First-principles data

## SnSi7 (P3m1), +3.6% uniaxial strain along [0001]
DFT (PBEsol) results
DOS near EF (about ±0.2 eV): 0.145 states/eV per atom
elastic strain energy: 14.13 meV atom⁻¹
tension-positive uniaxial stress: 5.667 GPa

## LiCa2ReO6 (No. 225)
DFT (PBE) results
atomic volume: 11.6 Å³ per atom

## hcp Ta (No. 194)
DFT (PBE) results
atomic volume: 18.7 Å³ per atom
expt.: Ta (P-421m): volume 18.41 Å³/atom (diffraction)

## ordered W0.5Mo0.5S2, 2D sheet, +1% uniaxial strain in its plane, at right angles to a shortest lattice vector
DFT-LDA results
IP: 6.08 eV

## K2LiVS4 (No. 70), +1% biaxial strain in the (001) plane
DFT (PBEsol) results
hole eff. mass (directional harmonic avg.): 2.065 m_0
elastic strain energy: 0.314 meV atom⁻¹
average in-plane stress (tensile positive): 0.361 GPa

## ZrNbH4 (No. 166)
PET-OMat-S (machine-learned potential) results
lowest zone-center optical phonon frequency (negative if imaginary): 138.0 cm^-1

## full-Heusler Co2MnSi
DFT-LDA results
C12: 211.6 GPa
C44: 163.8 GPa
largest local spin magnetic moment μ_spin: 2.763 μ_B
Poisson's ratio (Hill): 0.300
polycrystalline P-wave velocity: 7.297 km s⁻¹
transverse acoustic velocity vT in polycrystalline form: 3.899 km s⁻¹
expt.: ordered moment 3.6 μB (L21, for Mn)

## SiO2 (Ama2)
DFT (PBEsol) results
enthalpy of formation: -2.89 eV/atom
expt.: SiO2 (alpha quartz, P3121): formation enthalpy -910.94 kJ/mol